Formula, Space group, System, Method, net spin moment [Bohr magnetons per atom], expt.
Cs2RuCl6 (cesium hexachlororuthenate(IV)), #225, -, DFT (PBE), 0.22, -
CaV2Si2O8, #165, -, r2SCAN meta-GGA, 0.31, -
Cu2CdZnO4, #8, -, DFT (PBE), 0.21, -
K2CoNiF6, #225, -, r2SCAN meta-GGA, 0.10, -
Co4Mn3Al, Im-3m, -, optB88-vdW, 1.51, -
PbFe2TiO6, #146, -, PW91, 0.00, -
NaFeSn2O6, C2/c, spins ferromagnetic, HSE06 hybrid DFT, 0.50, -
NiFe, #227, -, RPBE, 1.65, "Fe0.5Ni0.5 (alloy, Fm-3m): saturation moment per atom 1.56 μB (single crystal, 300 K, disordered, volume magnetization)"
tetragonal perovskite SRO, #140, (001) in-plane biaxial strain of +0.75%, DFT (PBEsol), 0.31, "SrRuO3 (Pnma): net moment 0.324 μB/atom (roughly, extrapolated to 0 K, by SQUID magnetometry, on a single crystal)"
W3VS7Se, #156, -, r2SCAN meta-GGA, 0.08, -
C15 YCo2, -, -, DFT (PBEsol), 0.56, "YCo2 (amorphous): saturation moment per atom 1.07 μB (approximate, moment per Co atom)"
CaCu5-type LaCo5, -, (0001) in-plane biaxial strain of -1%, vdW-DF2, 1.13, unstrained LaCo5 (P6/mmm): saturation moment per atom 1.22 μB